{"compound": "ordered HgS₀.₅Se₀.₅", "space_group": "P3m1, No. 156", "method": "PET-OMAD-S (machine-learned potential)", "Voigt–Reuss–Hill shear modulus [GPa]": 13.46, "Hill Young's modulus E_H [GPa]": 37.26, "stiffness matrix element C11 [GPa]": 71.41, "stiffness matrix element C12 [GPa]": 47.19, "stiffness matrix element C13 [GPa]": 39.49, "stiffness matrix element C33 [GPa]": 86.04}
{"compound": "Ag₂MgS₄Si", "space_group": "Aem2, No. 39", "method": "MACE-MPA-0 (machine-learned potential)", "Voigt–Reuss–Hill shear modulus [GPa]": 14.57, "Hill Young's modulus E_H [GPa]": 40.11, "max. Γ phonon freq. (computed cell) [cm⁻¹]": 506.3, "total-energy difference E − E(ordered I4̄) [meV atom⁻¹]": 10.57}
{"compound": "InGaAl4As6", "space_group": "P3m1", "method": "PET-OMat-S (machine-learned potential)", "Voigt–Reuss–Hill shear modulus [GPa]": 36.01, "Hill Young's modulus E_H [GPa]": 90.51, "stiffness matrix element C11 [GPa]": 115.6, "stiffness matrix element C12 [GPa]": 38.17, "stiffness matrix element C13 [GPa]": 31.05, "stiffness matrix element C33 [GPa]": 126.5}
{"compound": "ordered Y₂Al₀.₅Ga₀.₅N₃", "space_group": "Cm, No. 8", "method": "SevenNet-l3i5 (machine-learned potential)", "Voigt–Reuss–Hill shear modulus [GPa]": 37.64, "Hill Young's modulus E_H [GPa]": 101.7, "VRH Poisson's ratio": 0.351, "isotropic aggregate V_P [km s⁻¹]": 5.876, "transverse sound velocity v_t of the polycrystalline aggregate [km s⁻¹]": 2.817, "Debye temperature derived from elastic moduli [K]": 377.0}
{"compound": "Al₂BNP₂", "space_group": "P3m1, No. 156", "method": "PET-MAD-S 1.6+D3(BJ) (machine-learned potential)", "Voigt–Reuss–Hill shear modulus [GPa]": 73.64, "Hill Young's modulus E_H [GPa]": 183.7, "stiffness matrix element C11 [GPa]": 210.9, "stiffness matrix element C12 [GPa]": 37.94, "stiffness matrix element C13 [GPa]": 77.82, "stiffness matrix element C33 [GPa]": 319.2}
{"compound": "ordered Ge₀.₂₅Sn₀.₇₅", "space_group": "P2/m, No. 10", "method": "PET-OMAD-S (machine-learned potential)", "Voigt–Reuss–Hill shear modulus [GPa]": 19.01, "Hill Young's modulus E_H [GPa]": 49.79, "VRH Poisson's ratio": 0.310, "empirically estimated Vickers hardness [GPa]": 2.870, "isotropic aggregate V_P [km s⁻¹]": 3.502, "transverse sound velocity v_t of the polycrystalline aggregate [km s⁻¹]": 1.839}
{"compound": "hcp Ni", "space_group": "P63/mmc", "method": "EAM (force field)", "Voigt–Reuss–Hill shear modulus [GPa]": 78.89, "Hill Young's modulus E_H [GPa]": 205.9, "structural energy difference ΔE relative to the fcc phase [meV atom⁻¹]": 2.40, "VRH Poisson's ratio": 0.305, "isotropic aggregate V_P [km s⁻¹]": 5.606, "transverse sound velocity v_t of the polycrystalline aggregate [km s⁻¹]": 2.969, "measured": "Ni (Fm-3m): shear modulus = 78 GPa (approximate), longitudinal speed of sound = 5814 m/s (293 K, unmagnetised, hard), transverse speed of sound = 2990 m/s, or 2.99 km/s; Ni (fcc, Fm-3m): Young's modulus = 200 GPa (298 K), Poisson's ratio = 0.3"}
{"compound": "simple cubic elemental bismuth", "method": "PET-MAD-S 1.6 (machine-learned potential)", "Voigt–Reuss–Hill shear modulus [GPa]": 23.42, "Hill Young's modulus E_H [GPa]": 60.14, "stiffness matrix element C11 [GPa]": 118.5, "stiffness matrix element C12 [GPa]": 10.43, "stiffness matrix element C44 [GPa]": 12.32, "measured": "Bi (R-3m): shear modulus = 12 GPa (cast); Bi (rhomboedrisch, R-3m): Young's modulus = 33 GPa"}
{"compound": "ordered CdS₀.₅Te₀.₅", "space_group": "P3m1, No. 156", "method": "SevenNet-0 (machine-learned potential)", "Voigt–Reuss–Hill shear modulus [GPa]": 10.25, "Hill Young's modulus E_H [GPa]": 28.25, "stiffness matrix element C11 [GPa]": 51.79, "stiffness matrix element C12 [GPa]": 33.00, "stiffness matrix element C13 [GPa]": 29.22, "stiffness matrix element C33 [GPa]": 61.99}
{"compound": "CoNi3Ge2Si2", "space_group": "Pm", "method": "PET-OMat-S (machine-learned potential)", "Voigt–Reuss–Hill shear modulus [GPa]": 63.19, "Hill Young's modulus E_H [GPa]": 167.1}
{"compound": "W2MoSe9", "space_group": "Cmmm", "method": "PET-OMAD-S (machine-learned potential)", "Voigt–Reuss–Hill shear modulus [GPa]": 24.60, "Hill Young's modulus E_H [GPa]": 65.06}
{"compound": "CoMnNi₆", "space_group": "P4/mmm, No. 123", "method": "MEAM (force field)", "Voigt–Reuss–Hill shear modulus [GPa]": 82.08, "Hill Young's modulus E_H [GPa]": 214.7, "stiffness matrix element C11 [GPa]": 315.4, "stiffness matrix element C12 [GPa]": 91.66, "stiffness matrix element C13 [GPa]": 151.3, "stiffness matrix element C33 [GPa]": 255.8}
{"compound": "ordered PdGe₀.₅Si₀.₅", "space_group": "P2₁/m, No. 11", "method": "PET-OMat-S (machine-learned potential)", "Voigt–Reuss–Hill shear modulus [GPa]": 45.31, "Hill Young's modulus E_H [GPa]": 122.0}
{"compound": "Fe2CoPdB2", "space_group": "Cm", "method": "SevenNet-0 (machine-learned potential)", "Voigt–Reuss–Hill shear modulus [GPa]": 65.64, "Hill Young's modulus E_H [GPa]": 179.3}
{"compound": "CuPt-ordered InGaAs2", "space_group": "R3m", "method": "MACE-MPA-0 (machine-learned potential)", "Voigt–Reuss–Hill shear modulus [GPa]": 22.91, "Hill Young's modulus E_H [GPa]": 60.10, "stiffness matrix element C11 [GPa]": 89.16, "stiffness matrix element C12 [GPa]": 36.63, "stiffness matrix element C13 [GPa]": 30.63, "stiffness matrix element C33 [GPa]": 105.2}
{"compound": "beta-tin Si", "space_group": "I41/amd", "method": "PET-OMAD-S (machine-learned potential)", "Voigt–Reuss–Hill shear modulus [GPa]": 46.27, "Hill Young's modulus E_H [GPa]": 122.0, "total energy with respect to the C2/m structure [meV atom⁻¹]": 110.0, "VRH Poisson's ratio": 0.318, "isotropic aggregate V_P [km s⁻¹]": 7.476, "transverse sound velocity v_t of the polycrystalline aggregate [km s⁻¹]": 3.864, "measured": "Si (Fd-3m): shear modulus = 64.1 GPa, Young's modulus = 160 GPa (roughly), longitudinal speed of sound = 8.929 km/s (298 K, quasi-isotropic); Si (cubic, Fd-3m): Poisson's ratio = 0.28, transverse speed of sound = 5.3 km/s"}
{"compound": "ordered In₀.₅Ga₀.₅AlO₃", "space_group": "R3, No. 146", "method": "MACE-MPA-0 (machine-learned potential)", "Voigt–Reuss–Hill shear modulus [GPa]": 94.84, "Hill Young's modulus E_H [GPa]": 244.9, "stiffness matrix element C11 [GPa]": 356.9, "stiffness matrix element C12 [GPa]": 149.6, "stiffness matrix element C13 [GPa]": 108.5, "stiffness matrix element C33 [GPa]": 319.1}
{"compound": "NiSnTa2O8", "space_group": "C2/m", "method": "PET-OMat-S (machine-learned potential)", "Voigt–Reuss–Hill shear modulus [GPa]": 43.31, "Hill Young's modulus E_H [GPa]": 108.4, "VRH Poisson's ratio": 0.251, "isotropic aggregate V_P [km s⁻¹]": 4.476, "transverse sound velocity v_t of the polycrystalline aggregate [km s⁻¹]": 2.579, "Debye temperature derived from elastic moduli [K]": 352.2}
{"compound": "Lu2ScAlO6", "space_group": "P-6m2", "method": "MACE-MPA-0 (machine-learned potential)", "Voigt–Reuss–Hill shear modulus [GPa]": 75.39, "Hill Young's modulus E_H [GPa]": 195.8, "stiffness matrix element C11 [GPa]": 251.5, "stiffness matrix element C12 [GPa]": 128.2, "stiffness matrix element C13 [GPa]": 119.4, "stiffness matrix element C33 [GPa]": 223.6}
{"compound": "cassiterite (tin(IV) oxide)", "method": "r2SCAN meta-GGA", "Voigt–Reuss–Hill shear modulus [GPa]": 99.60, "Hill Young's modulus E_H [GPa]": 258.8, "stiffness matrix element C11 [GPa]": 261.7, "stiffness matrix element C12 [GPa]": 181.5, "stiffness matrix element C13 [GPa]": 159.3, "measured": "shear modulus = 101.7 GPa, Young's modulus = 236 GPa (298 K), C11 = 261.7 GPa (single crystal), C12 = 177.2 GPa (cassiterite (rutile structure), 298 K), C13 = 155.5 GPa (single crystal)"}
{"compound": "Al₂CuRh", "space_group": "Fm3̄m, No. 225", "method": "MACE-MPA-0 (machine-learned potential)", "Voigt–Reuss–Hill shear modulus [GPa]": 46.48, "Hill Young's modulus E_H [GPa]": 127.5, "stiffness matrix element C11 [GPa]": 186.4, "stiffness matrix element C12 [GPa]": 155.6, "stiffness matrix element C44 [GPa]": 93.25, "VRH Poisson's ratio": 0.372}
{"compound": "AsLi₂NbO₆", "space_group": "R3̄, No. 148", "method": "SevenNet-l3i5 (machine-learned potential)", "Voigt–Reuss–Hill shear modulus [GPa]": 105.4, "Hill Young's modulus E_H [GPa]": 260.5, "stiffness matrix element C11 [GPa]": 301.6, "stiffness matrix element C12 [GPa]": 76.61, "stiffness matrix element C13 [GPa]": 108.3, "stiffness matrix element C33 [GPa]": 288.8}
{"compound": "NiPtSn₂Ti₂", "space_group": "R3m, No. 160", "method": "MACE-MPA-0 (machine-learned potential)", "Voigt–Reuss–Hill shear modulus [GPa]": 53.31, "Hill Young's modulus E_H [GPa]": 140.7, "stiffness matrix element C11 [GPa]": 203.1, "stiffness matrix element C12 [GPa]": 97.15, "stiffness matrix element C13 [GPa]": 92.49, "stiffness matrix element C33 [GPa]": 201.1}
{"compound": "FeO₂Sr", "space_group": "P4/mmm, No. 123", "method": "CHGNet 0.3.0 (machine-learned potential)", "Voigt–Reuss–Hill shear modulus [GPa]": 39.54, "Hill Young's modulus E_H [GPa]": 101.5, "stiffness matrix element C11 [GPa]": 176.1, "stiffness matrix element C12 [GPa]": 90.58, "stiffness matrix element C13 [GPa]": 33.81, "stiffness matrix element C33 [GPa]": 95.76}